DFT results

We ran PBE+D3 on ordered In0.75Ga0.25Se0.5Te0.25S0.25 (space group P31m) and found that its harmonic mean of the directional hole effective masses is 0.170 m₀. When ordered In0.4Ga0.6P (space group R3m) is calculated with PBEsol, the harmonic mean of the directional hole effective masses is 0.205 m₀. When ordered MgSn0.5Ge0.5O3 (space group R3) is calculated with PBEsol (remark: doubtful), the harmonic mean of the directional hole effective masses is 2.211 m₀. When a 2D form of InTe (space group P-6m2) (2 ML) is calculated with PBE+D3(BJ), the harmonic mean of the directional hole effective masses is 1.084 m₀. Experiment gives WS2 (single layer, P63/mmc) a hole mass of 0.4 m_e (monolayer, film, 110 K, ARPES). When tungstenite (WS2) (space group P63/mmc) is calculated with rev-vdW-DF2, the harmonic mean of the directional hole effective masses is 0.686 m₀. When ordered GaSe0.75S0.25 (space group Cm) is calculated with GLLB-SC, the harmonic mean of the directional hole effective masses is 0.396 m₀. We ran PBEsol on a sheet of Hf2SnS6 and found that its harmonic mean of the directional hole effective masses is 0.396 m₀. When PbSc2SnO6 (space group R3) is calculated with PBEsol, the harmonic mean of the directional hole effective masses is 2.541 m₀. When ordered Mg0.75Zn0.25Se (space group P-43m) is calculated with WC, the harmonic mean of the directional hole effective masses is 0.410 m₀ and the mixing enthalpy with respect to F-43m ZnSe and F-43m MgSe is 12.54 meV atom⁻¹. We ran PBE+D3(BJ) on In3Sb3SeTe2S6 (space group Cm) (remark: doubtful: the gap is so narrow that the bands may be inverted) and found that its harmonic mean of the directional hole effective masses is 0.445 m₀. When SnSe2 (space group Fdd2) is calculated with r2SCAN, the harmonic mean of the directional hole effective masses is 0.489 m₀. We ran LDA on a 2D form of Ge2PBr (space group Pmn21) (2 ML) and found that its harmonic mean of the directional hole effective masses is 0.433 m₀. When a 2D form of CdCl2 (space group R-3m) (3 ML) is calculated with PBE+D3(BJ) (remark: doubtful), the harmonic mean of the directional hole effective masses is 4.734 m₀. When BaAlBTiO6 (space group R3) is calculated with PBEsol (remark: doubtful), the harmonic mean of the directional hole effective masses is 6.331 m₀. When a 2D form of HfSSe (space group C2/m) (2 ML) is calculated with r2SCAN+rVV10, the harmonic mean of the directional hole effective masses is 0.226 m₀. We ran LDA on ordered Hf0.5Ti0.5NBr0.75Cl0.25 (space group Pm) (remark: doubtful) and found that its harmonic mean of the directional hole effective masses is 0.440 m₀. We ran GLLB-SC on MoSeTe (space group P63mc) and found that its harmonic mean of the directional hole effective masses is 1.156 m₀. We ran PBE on ordered BTa0.5Nb0.5O4 (space group I-4m2) and found that its harmonic mean of the directional hole effective masses is 1.857 m₀ and its mixing enthalpy with respect to I41/amd BNbO4 and I41/amd BTaO4 is -0.086 meV atom⁻¹. When ordered W0.75Mo0.25STe0.75Se0.25 (space group Pm) is calculated with r2SCAN+D3(BJ), the harmonic mean of the directional hole effective masses is 1.092 m₀ and the mixing enthalpy with respect to Pm W3MoS4Se4 and Pm W3MoS4Te4 is -8.526 meV atom⁻¹. When SnSiO4 (space group C2) is calculated with PBE (remark: doubtful), the harmonic mean of the directional hole effective masses is 3.140 m₀. We ran r2SCAN on ordered K0.5Na0.5Al0.5Ga0.5Te2 (space group I222) and found that its harmonic mean of the directional hole effective masses is 0.563 m₀. We ran RPBE on ordered MgSn0.5Si0.5O3 (space group R3) (remark: doubtful) and found that its harmonic mean of the directional hole effective masses is 2.151 m₀. When ZnSnO3 (space group C2/m) is calculated with PBE+D3 (remark: doubtful), the harmonic mean of the directional hole effective masses is 2.761 m₀. When ordered WSe1.5S0.5 (space group Cm) is calculated with GLLB-SC, the harmonic mean of the directional hole effective masses is 0.792 m₀.